DFT results

Crystal & Symmetry & experiment & Theory & Volume [A^3/atom] \\
\hline
Bi2SiS5 & P-1 & - & HSE06+D3 & 23.9 \\
CuIn₂N₅Si₂ & C2 & - & DFT-r2SCAN & 11.8 \\
LaCo9Si4 & I4/mcm & - & DFT-r2SCAN & 12.4 \\
Ba₂P₄SiTi & F222 & - & DFT-r2SCAN & 26.6 \\
Fe₆O₁₂PoSr₄Te & I4mm & - & DFT-r2SCAN & 19.7 \\
B₂₀P₂₀Si & I4₁md & - & DFT-r2SCAN & 11.8 \\
Na2GaNb2N5 & P3m1 & - & DFT-r2SCAN & 11.9 \\
Ag₂CuO₄Se & Fmmm & - & r²SCAN+rVV10 & 13.4 \\
CoFeC₂N₆H₁₂S₄ & P1 & - & r²SCAN+rVV10 & 11.7 \\
Cr₃SiSr & Pmma & - & DFT-r2SCAN & 18.9 \\
CuSi₂W & Cm & - & DFT-r2SCAN & 12.9 \\
B₂CdCu₂O₆ & I4̄2m & B2CdCu2O6 (P21/c): volume 10.79 Å³/atom (diffraction) & r²SCAN+U & 11.2 \\